orthorhombic In<sub>5</sub>NP<sub>3</sub>As (Imm2, No. 44) (-3% [100] uniaxial strain, lateral dimensions fixed) was studied in DFT-r2SCAN (remark: doubtful: the gap is so narrow that the bands may be crossed or inverted), where its calculated band gap equals 0.11 eV. marcasite-type ruthenium diantimonide (Pnnm, No. 58) was studied in DFT-HSE06, where its calculated band gap equals 0.49 eV. Experimentally, it has a band gap of 0.29 eV (marcasite, single crystal, electrical resistivity). Zr2Sn (I4/mmm) was studied in HISS, where its calculated band gap equals 0.00 eV. Within DFT-HSE06, tetragonal TaNb<sub>6</sub>Pd intermetallic (I4/mmm, No. 139) is found to have a calculated band gap of 0.00 eV. Within r²SCAN+D4, orthorhombic BiSbIn<sub>2</sub>O<sub>6</sub> (Pmn2<sub>1</sub>, No. 31) is found to have a calculated band gap of 2.48 eV. orthorhombic InSbS<sub>3</sub> (Cmc2<sub>1</sub>, No. 36) (lattice fixed to that of InAsS<sub>3</sub>) was studied in r²SCAN+rVV10, where its calculated band gap equals 0.68 eV. BaMgYWO6 (Cm) was studied in vdW-DF-C09, where its calculated band gap equals 0.00 eV. Within SCAN, AuCu5 (P-62m) is found to have a calculated band gap of 0.00 eV.